First-principles data

## CsH2F3 (space group P212121)
DFT (r2SCAN) results
remark: without LO-TO splitting
top zone-centre optical mode: 2723 cm^-1

## CuLa2P2O (space group C2/m, #12)
DFT (r2SCAN) results
remark: without LO-TO splitting
top zone-centre optical mode: 443 cm^-1

## InAuSe2 (space group P42/m, #84)
r²SCAN+rVV10 results
remark: without LO-TO splitting
top zone-centre optical mode: 241 cm^-1

## matlockite-type SrBrF
DFT (r2SCAN) results
remark: without LO-TO splitting
top zone-centre optical mode: 294 cm^-1

## CaP2 (space group P21/c, #14)
DFT (r2SCAN) results
remark: without LO-TO splitting
top zone-centre optical mode: 439 cm^-1

## Ti4Y2O11 (space group C2/c, #15)
DFT (r2SCAN) results
remark: without LO-TO splitting
top zone-centre optical mode: 827 cm^-1

## SnS2 (space group R-3m, #166)
r²SCAN+rVV10 results
remark: without LO-TO splitting
top zone-centre optical mode: 345 cm^-1
experiment: SnS2 (P-3m1): highest zone-centre phonon 339 cm⁻¹ (single crystal, room-temperature far-infrared reflectivity)

## ScGaS2 (space group P63/mmc)
DFT (r2SCAN) results
remark: has imaginary modes; without LO-TO splitting
top zone-centre optical mode: 367 cm^-1

## DyCrTeO6 (space group P-31c)
r²SCAN+U results
remark: without LO-TO splitting
top zone-centre optical mode: 745 cm^-1

## C5H11KO8S (space group P21, #4)
r²SCAN+rVV10 results
remark: without LO-TO splitting
top zone-centre optical mode: 3628 cm^-1

## Al16Pd7Hf6 (space group Fm-3m, #225)
DFT (r2SCAN) results
remark: without LO-TO splitting
top zone-centre optical mode: 388 cm^-1

## C8H11NO7 (space group P-1, #2)
r²SCAN+rVV10 results
remark: without LO-TO splitting
top zone-centre optical mode: 3761 cm^-1